DFT-PBEsol gives ordered Mg0.25Zn0.75O (R-3m) (at 4 gigapascals) (remark: without LO-TO splitting) a maximum zone-center phonon frequency (no LO-TO splitting) of 593 1/cm.

rVV10 predicts that ZrWSe2Te2 (P2/m) (remark: without LO-TO splitting) has a maximum zone-center phonon frequency (no LO-TO splitting) of 243 1/cm.

DFT (LDA) predicts that L21 TiPd2Sn (remark: without LO-TO splitting) has a maximum zone-center phonon frequency (no LO-TO splitting) of 182 1/cm.

PET-OMAD-S (machine-learned potential) predicts that SrBaAgBi (F-43m) (remark: without LO-TO splitting) has a maximum zone-center phonon frequency (no LO-TO splitting) of 97 1/cm.

PET-MAD-S 1.6 (machine-learned potential) predicts that the potassium calcium zirconium sulfide K2CaZrS4 (P2/m) (remark: without LO-TO splitting) has a maximum zone-center phonon frequency (no LO-TO splitting) of 317 1/cm.

GFN1-xTB (tight binding) predicts that delta′-dititanium nitride (I41/amd) (+2% biaxial strain parallel to (001), zero out-of-plane strain) (remark: without LO-TO splitting) has a maximum zone-center phonon frequency (no LO-TO splitting) of 303 1/cm.

WC gives wurtzite cadmium telluride (remark: without LO-TO splitting) a maximum zone-center phonon frequency (no LO-TO splitting) of 145 1/cm. Experiment gives CdTe (F-43m) a highest zone-centre phonon of 141 cm⁻¹ (Raman scattering).

PET-OMat-S (machine-learned potential) gives the lead carbide Pb7C3 (Imm2) (remark: without LO-TO splitting) a maximum zone-center phonon frequency (no LO-TO splitting) of 477 1/cm.

PET-OMAD-S (machine-learned potential) gives the tin lead germanide SnPbGe2 (Pmc21) (remark: without LO-TO splitting) a maximum zone-center phonon frequency (no LO-TO splitting) of 213 1/cm.

PET-OMat-S (machine-learned potential) gives intermetallic NbAu3 (P4/mmm) (remark: without LO-TO splitting) a maximum zone-center phonon frequency (no LO-TO splitting) of 194 1/cm.

BLYP gives the barium cobalt silver carbide Ba2CoAgC (P4/mmm) (remark: without LO-TO splitting) a maximum zone-center phonon frequency (no LO-TO splitting) of 575 1/cm.

DFT-r2SCAN gives 8H-SiC (P63mc) (at 6 GPa) (remark: without LO-TO splitting) a maximum zone-center phonon frequency (no LO-TO splitting) of 991 1/cm. When SiC (3C (zinc blende), F-43m) at ambient pressure is measured, the highest zone-centre phonon is 797.5 cm⁻¹ (292 K, FTIR reflectance).

r2SCAN+D3(BJ) gives Cr2S3Se (P3m1) (at 4 GPa) (remark: without LO-TO splitting) a maximum zone-center phonon frequency (no LO-TO splitting) of 522 1/cm.

DFT-PBEsol predicts that Ag3SbS2Te2 (C2) (remark: without LO-TO splitting) has a maximum zone-center phonon frequency (no LO-TO splitting) of 304 1/cm.

MACE-MPA-0 (machine-learned potential) predicts that Na2BiIO6 (Fm-3m) (remark: without LO-TO splitting) has a maximum zone-center phonon frequency (no LO-TO splitting) of 675 1/cm.

DFT-PBEsol predicts that the scandium hafnium boride ScHf2B6 (P6/mmm) (remark: without LO-TO splitting) has a maximum zone-center phonon frequency (no LO-TO splitting) of 834 1/cm.

DFT-PBEsol predicts that the europium zinc silicide EuZnSi (P63/mmc) (remark: without LO-TO splitting) has a maximum zone-center phonon frequency (no LO-TO splitting) of 322 1/cm.

PET-MAD-S 1.6 (machine-learned potential) gives WNbCSn (P-6m2) (remark: without LO-TO splitting) a maximum zone-center phonon frequency (no LO-TO splitting) of 592 1/cm.

HSE06+D3 predicts that SnH4 (stannane) (C2/c) (at 3 gigapascals) (remark: without LO-TO splitting) has a maximum zone-center phonon frequency (no LO-TO splitting) of 1980 1/cm.

EAM (force field) gives intermetallic Pt2AuCu (P4mm) (remark: without LO-TO splitting) a maximum zone-center phonon frequency (no LO-TO splitting) of 198 1/cm.

DFT-PBEsol gives intermetallic Bi2Ir (Fm-3m) (remark: without LO-TO splitting) a maximum zone-center phonon frequency (no LO-TO splitting) of 121 1/cm.

SevenNet-l3i5 (machine-learned potential) predicts that intermetallic Hf2Zr3Rh (R-3m) (remark: without LO-TO splitting) has a maximum zone-center phonon frequency (no LO-TO splitting) of 235 1/cm.

DFT-r2SCAN gives Be2Cd3S3Te2 (R3m) (remark: without LO-TO splitting) a maximum zone-center phonon frequency (no LO-TO splitting) of 583 1/cm.

DFT-r2SCAN gives stannite copper zinc germanium sulfide (I-42m) (remark: without LO-TO splitting) a maximum zone-center phonon frequency (no LO-TO splitting) of 373 1/cm.